- ordered Ga$_{0.5}$Al$_{0.5}$As (space group Cm, No. 8): LDA volume per atom 22.4 Å^3/atom
- ReCoP (space group Pnma, No. 62): PET-OMat-S (machine-learned potential) volume per atom 11.9 Å^3/atom
- ZrPI (space group P3m1, No. 156): LDA volume per atom 25.4 Å^3/atom
- TiFeCo2 (space group Fm-3m): MACE-MPA-0 (machine-learned potential) volume per atom 12.3 Å^3/atom
- CuAl2-type AgIn$_{2}$: PET-MAD-S 1.6 (machine-learned potential) volume per atom 22.5 Å^3/atom [experiment: volume = 22.17 Å³/atom (diffraction)]
- SrPbTi$_{2}$O$_{6}$ (space group Fm$\bar{3}$m, No. 225): r2SCAN volume per atom 12.1 Å^3/atom
- ZrTaMo (space group Cmmm, No. 65): SevenNet-l3i5 (machine-learned potential) volume per atom 18.8 Å^3/atom
- GaAlP2 (space group Cm): PBEsol volume per atom 20.3 Å^3/atom